Computed values

When CuLi2SbS4 in Pc is calculated with DFT (r2SCAN), the directionally averaged hole effective mass (harmonic mean) is 0.956 m_0.
When substitutional Ir on the Sr site in SnSrO3 in Imma (1 in 8) is calculated with r²SCAN+rVV10, the net spin magnetic moment per cell is 3 μ_B.
We ran DFT (PBEsol) on substitutional In on the Sn site in SnHgAs2 in I-42d (1 in 8) and found that its substitution energy E_sub is 0.09 eV.
We ran hybrid DFT (HSE06) on substitutional Si on the In site (site 5 of 5) in AlIn5As6 in Pm (1 in 10) (remark: doubtful: it includes the strain energy of another functional's geometry) and found that its substitution energy E_sub is 1.59 eV.
In the lab, undoped CdZnSe2 (alloy, F-43m) shows a band gap of 2.1 eV (experimental value quoted from Adachi's 2009 compilation). When a neutral Cd vacancy in CdZnSe2 in Pmn21 (32-atom cell) is calculated with DFT-LDA (remark: doubtful: the moment doesn't fit the electron count, so bands are partly filled on this k-mesh), the calculated widest band gap in the vicinity of the Fermi level is 0.824 eV and the calculated gap between the highest occupied and lowest unoccupied levels is 0.000 eV.
We ran DFT (PBEsol) on substitutional Au on the Pt site in PtK3H5 in P4/mbm (1 in 4) and found that its net spin magnetic moment per cell is 1 μ_B and its largest atomic spin magnetic moment is 0.084 μ_B.
We ran DFT (r2SCAN) on NaKS in P4/nmm and found that its unit-cell edge length a is 4.571 Å and its unit-cell parameter c is 7.400 Å.
We ran PBEsol+DMFT on NiPtCo4(11-20) in P6/mmm (8.0 Å film) and found that its largest long-lived d-shell local moment in the paramagnetic state is 1.460 μ_B, its max. d-shell μ_inst is 1.840 μ_B and its quasiparticle mass enhancement factor m*/mb is 3.418.
When the (10-10) surface of Co2Ga2Ge in P-3m1 (13.7 Å film) is calculated with hybrid DFT (HSE06), the calculated band gap is 0.00 eV.
When BaAu3Si in P21/m is calculated with r²SCAN+SOC, the density of electronic states g(E) within roughly 0.4 eV on either side of the Fermi level is 0.361 states/eV per atom.
When Sn2Cu2AsP2Sb in C2 is calculated with hybrid DFT (HSE06), the calculated band gap is 0.00 eV.
We ran hybrid DFT (HSE06) on GaNi2P in P2_1/c (remark: doubtful: it includes the strain energy of another functional's geometry) and found that its ΔHf is -0.52 eV per atom.
We ran vdW-DF3-opt2 on AgPd5 in Cmmm and found that its density of electronic states g(E) within roughly 0.2 eV on either side of the Fermi level is 1.503 states/eV per atom.
We ran DFT (r2SCAN) on substitutional Ga on the In site in In2Te3 in I4_1md (1 in 12) and found that its unit-cell edge length a is 8.136 Å, its unit-cell parameter c is 12.63 Å, its avg. dopant–NN distance (4 neighbors) is 2.652 Å and its ΔV/V (per-atom volumes) is -1.400 %.
We ran MACE-MPA-0 (machine-learned potential) on a neutral Cu-on-Ni antisite in Co2NiCuAl4 in Amm2 (32-atom cell, from the pure elements) and found that its ΔEf is 0.92 eV.
We ran r²SCAN+rVV10 on AlNaFr2Cl6(110) in Fm-3m (10.9 Å film) and found that its calculated minimum direct band gap is 4.374 eV.
When the (110) surface of Co2NiAg in P4mm (7.3 Å film) is calculated with DFT (PBEsol), the average nearest-neighbor distance is 2.395 Å, the z_max − z_min of the slab's atomic positions is 6.058 Å and the shortest nearest-neighbor distance is 2.270 Å.
We ran hybrid DFT (HSE06) on Ge2Sn4S4TeSe in Cm and found that its calculated band gap is 1.19 eV.
When GaIn3PSb3 in Cm is calculated with DFT (PBEsol), the arithmetic mean of the Voigt and Reuss shear moduli is 24.78 GPa, the Young's modulus (Voigt–Reuss–Hill average) is 63.71 GPa, the Poisson's ratio (Voigt–Reuss–Hill average) is 0.285, the empirically predicted hardness HV is 3.742 GPa, the polycrystalline P-wave velocity is 3.867 km/s and the speed of sound (shear waves, polycrystal) is 2.119 km/s.
We ran B3PW91 on MgHg2Se2S in P1 and found that its average volume per atom is 27.4 Å³ per atom.
We ran DFT (PBEsol) on W5Nb2C2N5 in P-6m2 and found that its density of electronic states g(E) within roughly 0.4 eV on either side of the Fermi level is 0.334 states/eV per atom.
We ran SCAN+rVV10 on Ti2NiAs in P21/m (remark: doubtful: it includes the strain energy of another functional's geometry) and found that its ΔHf is -0.80 eV per atom.
We ran PET-MAD-S 1.6 (machine-learned potential) on Mo5Ta in P-3m1 and found that its bulk modulus B is 176 GPa.
Measurements on MnSr2Ge2O7 (P-421m) find a band gap of 3.5 eV (powder, diffuse reflectance). We ran AM05 on MnSr2Ge2O7 in P-42_1m and found that its calculated widest band gap in the vicinity of the Fermi level is 1.157 eV and its calculated gap between the highest occupied and lowest unoccupied levels is 1.157 eV.